DFT results

## ScF3 [Pm-3m]
PBE results
remark: of the electrons alone, at long wavelengths
real part of the refractive index: 1.49
birefringence δ: 0.000
experiment: refractive index = 1.4 (single crystal, refractometry at 589 nm)

## rock-salt CrN [Fm-3m]
vdW-DF2 results
remark: in its own antiferromagnetic order
magnetic moment: 0.00 μ_B/atom

## D022 tantalum trialuminide
LDA results
enthalpy of formation: -0.33 eV per atom
experiment: formation enthalpy = -26.1 kcal/mol (298 K)

## monoclinic arsenic(III) telluride
revPBE results
remark: it relaxed far from the starting structure
enthalpy of formation: -0.01 eV per atom
experiment: formation enthalpy = -9 kcal/mol (298 K)

## eta-AuSn4 [Ccce]
rev-vdW-DF2 results
enthalpy of formation: -0.10 eV per atom
experiment: AuSn4 (phase not stated): formation enthalpy = -9.25 kcal/mol (298.15 K)

## half-Heusler niobium iron antimonide
PBEsol results
spin magnetic moment of Nb: 0.00 μB
spin magnetic moment of Fe: 0.00 μB

## antifluorite diberyllium boride
vdW-DF3-opt2 results
isotropic modulus of rigidity: 114 GPa
aggregate Young's modulus: 272 GPa
Poisson coefficient ν in the isotropic approximation: 0.195
elastic constant C11: 264 GPa
elastic constant C12: 91.1 GPa
elastic constant C13: 91.1 GPa
experiment: shear modulus = 130 GPa (ceramic, contains BeO and BeB2 impurities, some porosity)

## Cs2ZnGe3S8 [P21/c]
PBEsol results
enthalpy of formation: -0.74 eV per atom

## KInTe2O6 [Pnma]
LAK results
enthalpy of formation: -1.59 eV per atom

## RuO2 [P42/mnm]
r²SCAN0 results
mean atomic volume: 10.4 Å³/atom
experiment: volume = 10.46 Å³/atom (diffraction)

## Mg48Si34O147H62 [Pm]
revPBE results
incompressibility: 49 GPa

## iridarsenite (iridium diarsenide) [P21/c]
B3LYP results
calculated min. direct gap: 1.69 eV

## Y5Sn3 [P63/mcm]
PET-OMATPES (a learned potential that was trained on r²SCAN), at its own relaxed structure and not DFT's results
enthalpy of formation: -0.89 eV per atom
experiment: formation enthalpy = -582.4 kJ/mol (calorimetry)

## ZrI3 [Pmmn]
r2SCAN results
a-axis length: 6.697 angstrom
b-axis length: 13.134 angstrom
c-axis length: 7.595 angstrom
experiment: a = 6.679, b = 12.594, c = 7.292 Å (293 K, diffraction, on the paper's own axes)

## half-Heusler TiCoSb [F-43m]
HSE06 results
spin magnetic moment of Ti: 0.00 μB
spin magnetic moment of Co: 0.00 μB

## hexagonal sodium antimonide
r²SCAN-L results
mean atomic volume: 28.6 Å³/atom
experiment: volume = 29.48 Å³/atom (diffraction)